Crystal	Symmetry	Case	Method	Result	observed
tetragonal CaInPd2	P4/mmm	-	mBEEF	volume 19.1 Å³ per atom	-
trigonal SrMg5P4	P-3m1	-	rMS-RPBEl	CBM effective mass 0.49 mₑ	-
rhombohedral Ca2AuB	R3m	-	rev-vdW-DF2	average DOS within approximately ±0.2 eV of the Fermi level 0.714 states/eV per atom; mean carrier speed at the Fermi energy 3.615 10⁵ m/s	-
hexagonal LaCuAs	P6_3/mmc	-	DFT (PBEsol)	volume 20.7 Å³ per atom	-
hexagonal KNbTe2	P-6m2	-	PET-OMat-S (machine-learned potential)	volume 28.9 Å³ per atom	-
SC16 GaAs	-	uniaxial strain ε = +1% along [001]	r²SCAN50	volume 20.5 Å³ per atom	unstrained GaAs (F-43m): volume 22.59 Å³/atom (diffraction)
rhombohedral RbCd4P2Sb	R-3m	-	HSE06 hybrid DFT	volume 27.7 Å³ per atom	-
monoclinic AgInGa4TeS3Se4	Cm	-	r²SCAN+D4	hole effective mass (harmonic mean over directions) 0.842 mₑ; formation energy referenced to the P-42m phases of AgInGa4S4Se4 and AgInGa4Te4Se4 0.819 meV atom⁻¹	-
NiAs-type BaO	-	-3% (11-20) biaxial strain	rigid-ion Morse (force field)	volume 20.3 Å³ per atom	-
trigonal Ga3AlP2Sb2	P3m1	-	r2SCAN meta-GGA	volume 24.4 Å³ per atom	-
tetragonal TaAgPtPd	I-4m2	constrained to the TaRhPtPd lattice	HISS	calculated E_gap 0.00 eV	-
tetragonal ordered Sr0.25Ba0.75S	P4/mmm	-	DFT (PBEsol)	calculated E_gap 2.04 eV	-
rhombohedral Mo3Si4C7	R3m	-	optB88-vdW	average DOS within approximately ±0.4 eV of the Fermi level 0.373 states/eV per atom	-
tetragonal Ba2Mg	I4/mmm	constrained to the Ba2Al lattice	DFT (PBEsol)	ρ(300 K) 78.7 micro-ohm cm	-
cubic Li3AsSe4	P-43m	-	SCAN+rVV10	CBM effective mass 0.27 mₑ	-
tetragonal Zr2Pt2GaSb	I-42d	uniaxial strain ε = +1.6% along [110]	PET-OMAD-S (machine-learned potential)	strain energy per atom 2.838 meV atom⁻¹; uniaxial stress (tension positive) 2.787 GPa	-